At the rev-vdW-DF2 level, IrCoLuGe2 (I-4m2) (-0.75% (001) biaxial strain) shows an atomic volume of 16.3 Å3/atom.

At the PET-OMAD-S (machine-learned potential) level, GaAl3AsSb3 (P3m1) shows an atomic volume of 27.5 Å3/atom.

According to hybrid DFT (HSE06), CoTa5 (P2/m) has an atomic volume of 17.0 Å3/atom.

According to DFT (LDA), Rb3TaO8 (I-42m) has an atomic volume of 15.3 Å3/atom. Measurements on it find a volume of 16.76 Å³/atom (diffraction).

At the SG4 level, Al4GaN2As3 (I-4m2) shows an atomic volume of 16.7 Å3/atom.

At the MACE-MPA-0 (machine-learned potential) level, Ti2Cr2C3 (C2/m) shows an atomic volume of 10.2 Å3/atom.

At the DFT (PBEsol) level, NiPtCo4 (P6/mmm) (P = 6 GPa) shows an atomic volume of 11.1 Å3/atom.

At the r2SCAN+SOC level, Al9Nb2Mo (Fmmm) shows an atomic volume of 15.5 Å3/atom.